Simulation summary

AMSET without the carriers' screening of phonons (r2SCAN's bands fitted to HSE06's, with spin-orbit coupling) run on ordered Cd₀.₅Zn₀.₅Sb₂ (P4₁), temperature: 600, bands: hse06, carriers: electrons, doping: 19 finished: rate at which polar phonons scatter electrons in the pure crystal at 600 K = 14.0 per ps, Seebeck coefficient with 10¹⁹ electrons per cm³ at 600 K by AMSET = -325 μV/K
B3LYP run on BaAu₂O₄ (I4₁/a) finished: calculated least direct gap = 3.35 eV, density = 8.86 g/cm³
DFT (r2SCAN) run on NbMoCH (I4̄m2) finished: density = 8.29 g/cm³, cohesive energy = 5.80 eV/atom, states at Fermi level = 0.336 per eV per atom
r2SCAN+U run on vanadium monoxide (C2/m) finished: bulk modulus = 184 GPa
an independent-particle absorption spectrum (r2SCAN, shifted to HSE06's gap) run on GaN₃ (C2/c) finished: calculated height of the onset of absorption above the band gap = 0.63 eV, birefringence at 589 nm = 1.025, refractive index at 589 nm = 2.52
r2SCAN with independent particles and G0W0's gap, at long wavelengths run on LiLuMg18Se16S4 (P4/m) finished: long-wave birefringence by independent particles = 0.006, long-wave refractive index by independent particles = 2.28
DFT (r2SCAN) run on Hf2Nb3Cu2 (Cmmm) finished: formation energy = 0.0 eV/atom
r2SCAN+rVV10 run on BeGaAsTe (P3m1), (101̄0) surface (remark: may be polar) finished: surface energy = 0.8 J/m2
r2SCAN+rVV10 run on mullite-type Bi₂Al₄O₉ finished: volume = 12 Å³/atom; vs experiment: volume = 11.90 Å³/atom (diffraction)
DFT (r2SCAN) run on Cu₂Be₇SnTe₁₀ (P4̄2₁m), temperature: 300 finished: lattice thermal conductivity in its best direction at 300 K by the Boltzmann equation in r2SCAN = 13.04 W/(m K), mean lattice thermal conductivity with one isotope of each element at 300 K by the Boltzmann equation in r2SCAN = 11.83 W/(m K), share of the heat-carrying phonons' scattering that is by four-phonon collisions at 300 K by the Boltzmann equation in r2SCAN = 11.0 %, free path beyond which half of the heat is carried at 300 K by the Boltzmann equation in r2SCAN = 61.3 nm, lattice thermal conductivity along a at 300 K by the Boltzmann equation in r2SCAN = 13.04 W/(m K), lattice thermal conductivity along b at 300 K by the Boltzmann equation in r2SCAN = 13.04 W/(m K)
DFT (r2SCAN) run on tristrontium tungstate (P2₁/c), (113̄) surface finished: surface energy = 0.9 J/m2
DFT (r2SCAN) run on Fe₂CoPt (P4/mmm), (103) surface finished: surface energy = 2.2 J/m2
DFT (r2SCAN) run on NaTaO₂ (P6₃/mmc) finished: density = 9.05 g/cm³, energy above competing phases = 17 meV/atom, cohesive energy = 6.12 eV/atom
r2SCAN+rVV10 run on AgSnSbSe₃ (P3m1) finished: bulk modulus = 57 GPa
DFT (r2SCAN) run on Dy₄VMn₃BeB₁₅ (Pm) finished: formation energy = -0.7 eV/atom
DFT (r2SCAN) run on Cu₄Sn₁₁Te₁₃ (P3̄m1) finished: net magnetic moment = 0.0 μB/atom
r2SCAN+rVV10 run on Cs₂AgTaTe₄ (Fddd) finished: formation energy = -0.8 eV/atom
DFT (r2SCAN) run on InTiS2 (P63/mmc) finished: spin polarisation of the current, negative for the minority spin = 0.00 %, lowest plasma frequency of any direction = 2.26 eV, highest plasma frequency of any direction = 5.07 eV, resistivity times mean free path = 16.2 10⁻¹⁶ Ω m², resistivity times mean free path, along the best axis = 12.3 10⁻¹⁶ Ω m², resistivity times mean free path, along the worst axis = 45.4 10⁻¹⁶ Ω m²
DFT (r2SCAN) run on TlGa₃Al₄I₁₆ (P1) finished: calculated band gap = 3.6 eV
r2SCAN+rVV10 run on Na2LuIn3Te6 (P-3m1) finished: bulk modulus = 39 GPa
hybrid DFT (HSE06) run on Cs2SnGeTe4 (P21/c) finished: calculated least direct gap = 1.63 eV
r2SCAN+rVV10 run on WMoSe₃S (Pmn2₁) finished: net magnetic moment = 0.0 μB/atom
DFT (r2SCAN) run on InCl (Cmcm) finished: net magnetic moment = 0.0 μB/atom
r2SCAN, from the optical spectrum run on Li₃SnGe₂ (Cmmm) finished: plasma energy of the free electrons = 8.75 eV